With PET-OMAD-S (machine-learned potential), we obtain for GaIn₂P₃ in I4̄m2, tetragonal (-0.75% isotropic strain within the (001) plane) an orientation-averaged phonon thermal conductivity at room temperature of 35.72 W/(m·K), a lattice thermal conductivity perpendicular to the c axis at room temperature of 39.36 W/(m·K) and a directionally averaged lattice thermal conductivity at room temperature without isotope scattering of 36.47 W/(m·K).
Calculations on wurtzite aluminum antimonide (-1.5% isotropic strain within the (0001) plane) with PET-MAD-S 1.6 (machine-learned potential) yield an orientation-averaged phonon thermal conductivity at room temperature of 41.72 W/(m·K), a lattice thermal conductivity perpendicular to the c axis at room temperature of 40.47 W/(m·K), a c-axis lattice thermal conductivity at room temperature of 44.21 W/(m·K) and a directionally averaged lattice thermal conductivity at room temperature without isotope scattering of 42.80 W/(m·K). When unstrained AlSb (F-43m) is measured, the thermal conductivity is 0.56 W/(cm K) and the thermal conductivity is 57 W/(m K) (300 K, handbook value). When unstrained AlSb (cubic, F-43m) is measured, the thermal conductivity is 57 W/(m K) (300 K).
With PET-MAD-S 1.6 (machine-learned potential), we obtain for CdSe₄Zn₃ in P3m1, trigonal an orientation-averaged phonon thermal conductivity at room temperature of 7.058 W/(m·K), a lattice thermal conductivity perpendicular to the c axis at room temperature of 7.981 W/(m·K), a c-axis lattice thermal conductivity at room temperature of 5.213 W/(m·K) and a directionally averaged lattice thermal conductivity at room temperature without isotope scattering of 7.330 W/(m·K).
Calculations on Al₂GaInP₄ in P3m1, trigonal with PET-MAD-S 1.6 (machine-learned potential) yield an orientation-averaged phonon thermal conductivity at room temperature of 37.08 W/(m·K), a lattice thermal conductivity perpendicular to the c axis at room temperature of 44.38 W/(m·K), a c-axis lattice thermal conductivity at room temperature of 22.48 W/(m·K) and a directionally averaged lattice thermal conductivity at room temperature without isotope scattering of 37.60 W/(m·K).
Calculations on AgGaMg₂Te₄ in I4̄2m, tetragonal with DFT-r2SCAN (remark: doubtful) yield an orientation-averaged phonon thermal conductivity at room temperature of 2.848 W/(m·K) and a c-axis lattice thermal conductivity at room temperature of 2.831 W/(m·K).
Calculations on Al₃AsNP in Imm2, orthorhombic (P = 10 GPa) with PET-MAD-S 1.6 (machine-learned potential) yield an orientation-averaged phonon thermal conductivity at room temperature of 37.16 W/(m·K) and a directionally averaged lattice thermal conductivity at room temperature without isotope scattering of 37.16 W/(m·K).
Calculations on BaCl₄Sr in P4/mmm, tetragonal with DFT-PBEsol yield an orientation-averaged phonon thermal conductivity at room temperature of 2.024 W/(m·K), a lattice thermal conductivity perpendicular to the c axis at room temperature of 2.121 W/(m·K), a c-axis lattice thermal conductivity at room temperature of 1.829 W/(m·K) and a directionally averaged lattice thermal conductivity at room temperature without isotope scattering of 2.038 W/(m·K).
Calculations on zinc-blende GeSi (+1.2% isotropic strain within the (111) plane) with PET-OMAD-S (machine-learned potential) yield an orientation-averaged phonon thermal conductivity at room temperature of 98.64 W/(m·K), a lattice thermal conductivity perpendicular to the c axis at room temperature of 97.35 W/(m·K), a c-axis lattice thermal conductivity at room temperature of 101.2 W/(m·K) and a directionally averaged lattice thermal conductivity at room temperature without isotope scattering of 134.5 W/(m·K).